Simulation summary

compound, symmetry, case, method, remark, result, experiment
ordered ZnSn₀.₅Ge₀.₅O₃, R3, (0001)-plane biaxial strain: +1%, optB88-vdW, -, computed direct band gap 1.661 eV, -
stannite-type copper manganese tin sulfide, -, -, DFT (LDA), -, magnetic moment per atom 0.60 μB/atom, "saturation moment per atom 0.5875 μB (in a saturating field, 1.4 K, vibrating-sample magnetometry)"
Al₈P₇N, R3m, -, MACE-MPA-0 (machine-learned potential), -, formation energy from the elements -0.62 eV atom⁻¹, -
ordered Na₀.₇₅Li₀.₂₅FeS₂, P1, -, DFT-HSE06, -, computed energy band gap 2.52 eV, -
tungsten disulphide, -, "2D sheet, at the lattice parameters of WSe₂", PET-OMat-S (machine-learned potential), without LO-TO splitting, highest optical phonon frequency at Γ 406 cm-1, -
NaMnAs, P4/nmm, +6.75% shear strain between [110] and [001], DFT-PBEsol, -, maximum local spin moment 3.511 Bohr magnetons, "unstrained NaMnAs (tetragonal Cu2Sb-type, P4/nmm): ordered moment 4 μB (powder, for Mn, neutron diffraction)"
AgIn, Pm, (001)-plane biaxial strain: +0.8%, DFT-PBEsol, -, strain energy 0.718 meV atom⁻¹; direction-averaged in-plane stress σip (positive for tension) 0.697 GPa, -
Li4BaN2, I41/amd, -, PBE+D3(BJ), -, harmonic average of the effective mass of holes over crystal directions 1.986 m_0, -
mercuric sulfate, Pmn2₁, -, DFT-PBEsol, -, Voigt–Reuss–Hill shear modulus 19.35 GPa; Hill-averaged Young's modulus 52.74 GPa, -
HfGeTi₂O₈, Pmm2, (001)-plane biaxial strain: -1%, SCAN, -, harmonic average of the effective mass of holes over crystal directions 2.192 m_0, -
ordered Mg₀.₅Zn₀.₅O, Pmn2₁, uniaxial strain ε = -2% along [010], revPBE+D3, -, strain energy 1.341 meV atom⁻¹; tension-positive uniaxial stress -1.575 GPa, -
Li₄CoZnIn₂, R3m, -, MACE-MPA-0 (machine-learned potential), -, formation energy from the elements -0.15 eV atom⁻¹, -
lead tetrafluorostannate, P2₁, -, DFT-PBE, doubtful, avg. NN distance rNN 2.199 angstrom, -
ordered W₀.₅Mo₀.₅Al₅, P312, -, EAM (force field), -, wavenumber of the lowest-lying optical phonon at the Brillouin zone centre (negative if imaginary) 46.17 cm-1, -
Cs₂PdI₆, Fm-3m, -, PET-OMat-S (machine-learned potential), -, incompressibility 7 GPa, -
Mg₅ZnO₆, Cmmm, "under biaxial strain of +1% in the (001) plane, other dimensions fixed", DFT (LDA), -, strain energy 2.283 meV atom⁻¹; direction-averaged in-plane stress σip (positive for tension) 3.826 GPa, -
SnSi2CGe2, P3m1, -, r2SCAN+rVV10, doubtful: it includes the strain energy of another functional's geometry, formation energy from the elements 0.36 eV atom⁻¹, -
AlBiO₄, P3₁21, -, SevenNet-l3i5 (machine-learned potential), -, mean atomic volume 16.4 Å3/atom, -
Cd₄ZnHgTe₆, Pm, uniaxial strain ε = +0.75% along [010], r2SCAN+D3(BJ), -, electron effective mass 0.07 m_0, -
SbAsF6, Pm, -, PBE+D3(BJ), -, b-axis length 7.218 angstrom; c-axis lattice parameter 4.493 angstrom; density 3.865 g/cm3; avg. NN distance rNN 1.881 angstrom; interaxial angle β in the conventional cell 111.9 deg; minimum first-shell coordination distance d_min of F 1.784 angstrom, -
Fe₂MnNi₃B₆, Amm2, -, DFT-PBEsol, -, mean atomic volume 7.8 Å3/atom, -
ordered SnS₀.₅Te₀.₅, C2/m, -, DFT-PBEsol, -, density 6.048 g/cm3; avg. NN distance rNN 2.853 angstrom; lattice parameter along the a axis 7.209 angstrom; b-axis length 13.22 angstrom; c-axis lattice parameter 7.343 angstrom; interaxial angle β in the conventional cell 110.8 deg, -
SnGe2Sb2Te6, R3m, -, MS2, doubtful: it includes the strain energy of another functional's geometry, formation energy from the elements -0.10 eV atom⁻¹, -
Sc2InAlN4, R-3m, -, DFT-PBEsol, -, electron effective mass 0.52 m_0, -